DFT results

1. Cs3AuGe4 (space group Pmmn): LDA V/N 33.3 Å^3/atom; vs experiment: volume 35.69 Å³/atom (diffraction)
2. Cr5Fe (space group Cmmm): MEAM (force field) V/N 11.9 Å^3/atom
3. CoAl2SO8 (space group Cmmm), +1.6% biaxial strain in the (001) plane: PBEsol V/N 8.7 Å^3/atom
4. SnGeP2 (space group I-42d): PBEsol V/N 21.6 Å^3/atom
5. Hf3Fe (space group Cmcm), +1% biaxial strain in the (001) plane: r2SCAN V/N 19.2 Å^3/atom
6. V4Pd (space group Fmmm), at 12 GPa: HISS V/N 12.7 Å^3/atom
7. In4AlN4Sb (space group R3m), -1% biaxial strain in the (0001) plane: r2SCAN V/N 17.4 Å^3/atom
8. C4H4N8 (space group P21/c): HSE06+D3 V/N 10.5 Å^3/atom; vs experiment: volume 10.52 Å³/atom (293 K, diffraction)
9. Hg2Mg3SSe4 (space group R3m), +2.4% uniaxial strain along [0001]: PBEsol V/N 26.8 Å^3/atom
10. Y4P3Bi (space group Pm-3m), at 0.5 GPa: HSE06 V/N 24.7 Å^3/atom
11. CuPTe3 (space group P42/mnm), -0.75% biaxial strain in the (001) plane: r2SCAN V/N 27.6 Å^3/atom
12. Rb4Ta3NbO12 (space group Im-3m): SevenNet-0 (machine-learned potential) V/N 13.6 Å^3/atom
13. TiAg2Al (space group Fm-3m): HSE06 V/N 16.5 Å^3/atom
14. Mg2Y3Sn (space group P-3m1), +2.4% biaxial strain in the (0001) plane: SevenNet-0 (machine-learned potential) V/N 28.0 Å^3/atom
15. Sn3P4 (space group P-43m), +1.6% biaxial strain in the (111) plane: r2SCAN V/N 25.9 Å^3/atom
16. Cu2CdSiS2Se2 (space group C2): PBEsol+D3 V/N 19.8 Å^3/atom
17. WV4 (space group I4/m), -1% biaxial strain in the (001) plane: PET-OMAD-S (machine-learned potential) V/N 13.4 Å^3/atom
18. CrBiTe2 (space group R-3m), at 1.5 GPa: PBEsol V/N 27.2 Å^3/atom
19. ordered Ag2In0.5Ga0.5 (space group Cmcm), -1.5% biaxial strain in the (100) plane: r2SCAN V/N 17.8 Å^3/atom
20. CoPtCuAl6 (space group P4mm): MACE-MPA-0 (machine-learned potential) V/N 16.2 Å^3/atom
21. VNi7 (space group Fm-3m): r2SCAN (remark: doubtful) V/N 10.7 Å^3/atom
22. Pb3MgSe4 (space group R-3m): r2SCAN V/N 27.2 Å^3/atom
23. TaP (space group Cmcm), +1% biaxial strain in the (001) plane: r2SCAN V/N 15.8 Å^3/atom
24. Fe2Te3 (space group R-3): r2SCAN (remark: doubtful) V/N 22.6 Å^3/atom
25. Ca5Au4Pb (space group P4/mmm): PBEsol V/N 24.0 Å^3/atom
26. MgY2Se4 (space group I-4): r2SCAN V/N 33.3 Å^3/atom
27. rhombohedral S, at 0.5 GPa: r2SCAN+D3(BJ) V/N 22.3 Å^3/atom; vs experiment: S (R-3) at ambient pressure: volume 23.56 Å³/atom (183 K, diffraction)
28. ordered MoAs0.5P0.5 (space group Pmm2): MACE-MPA-0 (machine-learned potential) V/N 15.1 Å^3/atom
29. CdSiP2 chalcopyrite: MACE-MPA-0 (machine-learned potential) V/N 22.0 Å^3/atom
30. NbPt3S8 (space group P-3m1): rev-vdW-DF2 V/N 18.8 Å^3/atom
31. In4Al3NAs6 (space group R3m): GAM V/N 25.7 Å^3/atom
32. CoAgCu3 (space group R3m), -3% biaxial strain in the (0001) plane: EAM (force field) V/N 12.6 Å^3/atom